Calculated properties

Within GGA-PBEsol, VNbO4 (Pc) (+0.8% (001) biaxial strain) is found to have a calculated bandgap energy of 0.00 eV.

Within GLLB-SC, a nanosheet of Sb3GaSe4Te2 (strained +1.5% along both in-plane axes) is found to have a calculated bandgap energy of 0.89 eV.

ZrO2 (P42/nmc) was studied in GW (G0W0@PBE), where its calculated bandgap energy equals 5.53 eV. As measured, it has a band gap of 5.8 eV (tetragonal).

LiCl (Fm-3m) (on the lattice of LiBr) was studied in PBE0@PBE, where its calculated bandgap energy equals 7.54 eV. Experimentally, unstrained LiCl (Fm-3m) has a band gap of 9.4 eV.

Within HSE06, KAgPbN2 (P-4m2) is found to have a calculated bandgap energy of 0.00 eV.

Within GGA-PBEsol, RhPtCu2 (P4/mmm) (on the lattice of RhPtAl2) is found to have a calculated bandgap energy of 0.00 eV.

Within GGA-PBEsol, a nanosheet of CdSn5O6 is found to have a calculated bandgap energy of 1.59 eV.

Within revPBE, Cu3AsSe3S (R3m) (in the unit cell of Cu3TaSe3S) is found to have a calculated bandgap energy of 0.00 eV.